Simulation summary

crystal & symmetry & case & functional & remark & result & measured \\
\hline
V$_{3}$Co & Pm$\bar{3}$n, no. 223 & - & LDA (VWN) & - & density of states within about 0.2 eV of the Fermi level 0.817 states/eV per atom & - \\
HfTiN & Pmn2$_{1}$, no. 31 & - & r²SCAN & - & density of states within about 0.2 eV of the Fermi level 0.424 states/eV per atom; shear modulus (Hill average) 116.7 GPa; Young's modulus (Hill average) 293.5 GPa; Drude plasma energy (mean over directions) 3.723 eV; resistivity times mean free path, ρλ (mean over directions) 14.71 10⁻¹⁶ Ω m²; Poisson's ratio (Hill average) 0.257 & - \\
t-ZrO$_{2}$ & - & (001) in-plane biaxial strain of +3%, no out-of-plane cell relaxation & PET-OMat-S (machine-learned potential) & - & energy relative to the unstrained cell 33.14 meV/atom; mean in-plane stress, positive in tension 14.28 GPa & - \\
fcc Cu & - & -1.6% equibiaxial strain in (001) & RPBE & - & volume 12 Å³ per atom & unstrained Cu (Fm-3m): volume 11.79 Å³/atom (293 K, diffraction) \\
cubic ZnS & - & +2% axial strain along [110] at fixed cross-section & GGA-PBEsol & - & mean distance to the nearest neighbour 2.328 Å; shortest distance from S to its first shell of neighbours 2.328 Å; longest distance from S to its first shell of neighbours 2.337 Å & - \\
rock salt BaS & Fm$\bar{3}$m, no. 225 & -1.6% equibiaxial strain in (110) & GGA-PBEsol & - & density 4.502 g/cm³; mean distance to the nearest neighbour 3.120 Å; shortest distance from S to its first shell of neighbours 3.120 Å; longest distance from S to its first shell of neighbours 3.165 Å; strain normal to the (110) plane 1.229 % & unstrained BaS (Fm-3m): density 4.33 g/cm³ (x-ray) \\
CrB-type VB & Cmcm & - & GGA-PBEsol & - & density of states within about 0.2 eV of the Fermi level 0.291 states/eV per atom; mean Fermi velocity 4.043 10⁵ m/s; Drude plasma energy (mean over directions) 4.173 eV; resistivity times mean free path, ρλ (mean over directions) 12.80 10⁻¹⁶ Ω m² & - \\
Zr$_{2}$N$_{2}$S & P$\bar{3}$m1, no. 164 & +3% equibiaxial strain in (0001) & GGA-PBEsol & - & lattice constant a 3.700 Å; lattice constant c 6.219 Å; density 5.463 g/cm³; mean distance to the nearest neighbour 2.256 Å; shortest distance from S to its first shell of neighbours 2.823 Å; longest distance from S to its first shell of neighbours 3.109 Å & unstrained Zr2N2S (P-3m1): a = 3.605, c = 6.412 Å (diffraction) \\
rock salt RbCl & Fm$\bar{3}$m, no. 225 & - & GGA-PBE & without LO-TO splitting & top optical phonon 103 cm⁻¹ & RbCl (Fm-3m): highest zone-centre phonon 118 cm⁻¹ (film, far-infrared transmission) \\
rock-salt CaS & Fm-3m & - & HSE06@PBE & - & calculated band gap 3.5 eV & band gap 4.52 eV (cubic, single crystal, indirect, optical absorption) \\
MoTaC$_{2}$ & P$\bar{3}$m1, no. 164 & cell parameters taken from MoVC$_{2}$ & r²SCAN & - & resistivity from phonons at 300 K (in the basal plane) 26.54 μΩ cm; resistivity from phonons at 300 K (along c) 27.19 μΩ cm; electron-phonon coupling constant λ 0.780; electrons' mean free path at 300 K 3.432 nm & - \\
NaInSe$_{2}$ & R$\bar{3}$m, no. 166 & - & PET-OMAD-S (machine-learned potential) & - & volume 24 Å³ per atom & volume 23.79 Å³/atom (diffraction) \\
ZB GaAs & - & +4.5% equibiaxial strain in (001) & PBEsol on HSE06 bands + spin-orbit coupling & - & electron mobility at 300 K (mean over directions) 13460 cm²/(V s); electron mobility at 300 K (in the strained plane, on average) 12200 cm²/(V s); electron mobility at 300 K (normal to the strained plane) 15970 cm²/(V s); hole mobility at 300 K (mean over directions) 1726 cm²/(V s); hole mobility at 300 K (in the strained plane, on average) 942.7 cm²/(V s); hole mobility at 300 K (normal to the strained plane) 3293 cm²/(V s) & unstrained GaAs (F-43m): electron mobility 8500 cm²/(V s) (300 K, handbook's upper value for pure samples), hole mobility 400 cm²/(V s) (bulk) \\
AuAg$_{2}$In & P3m1, no. 156 & - & r²SCAN & - & volume 19 Å³ per atom & - \\
L12 Pt3Y & Pm-3m & - & GGA-PBE & - & density of states within about 0.2 eV of the Fermi level 0.729 states/eV per atom; mean Fermi velocity 3.915 10⁵ m/s & - \\
YScAl$_{2}$N$_{4}$ & P4mm, no. 99 & - & SCAN & - & hole mass (harmonic mean over directions) 0.391 m_e & - \\
PtRhCu$_{2}$ & I$\bar{4}$m2, no. 119 & - & LDA & doubtful: it includes the strain energy of another functional's geometry & energy of formation 0.0 eV per atom & - \\
bct In & - & uniaxially strained by +2% along [100] & AM05 & - & volume 26 Å³ per atom & unstrained In (I4/mmm): volume 25.49 Å³/atom (diffraction) \\
TiNbC$_{2}$ & P4/nmm, no. 129 & SL with (m, n) = (2, 2) & GGA-PBE & - & calculated band gap 0.0 eV & - \\
In$_{2}$PAs & P$\bar{4}$m2, no. 115 & - & GGA-PBEsol & - & shear modulus (Hill average) 28.73 GPa; Young's modulus (Hill average) 74.48 GPa; elastic constant C11 105.6 GPa; elastic constant C12 28.92 GPa; elastic constant C13 48.29 GPa; elastic constant C33 85.59 GPa & - \\
MoSi2-type Hf$_{2}$Cu & - & - & r²SCAN & - & calculated band gap 0.0 eV & - \\
rhombohedral NaN$_{3}$ & - & (0001) in-plane biaxial strain of +1.6%, no out-of-plane cell relaxation & PET-OMAD-S (machine-learned potential) & - & energy relative to the unstrained cell 1.091 meV/atom; mean in-plane stress, positive in tension 0.739 GPa & - \\
LaRu$_{2}$P$_{2}$ & I4/mmm, no. 139 & - & GGA-PBEsol & - & density 7.849 g/cm³; mean distance to the nearest neighbour 2.495 Å; lattice constant a 4.016 Å; lattice constant c 10.57 Å; mean distance from the Ru site to its 4 nearest neighbours 2.317 Å & a = 4.025, c = 10.662 Å (ThCr2Si2-type tetragonal, powder X-ray diffraction) \\
perovskite KTaO$_{3}$ & - & at 2 gigapascals & GGA-PBEsol & - & volume 13 Å³ per atom & KTaO3 (Pm-3m) at ambient pressure: volume 12.69 Å³/atom (298 K, diffraction) \\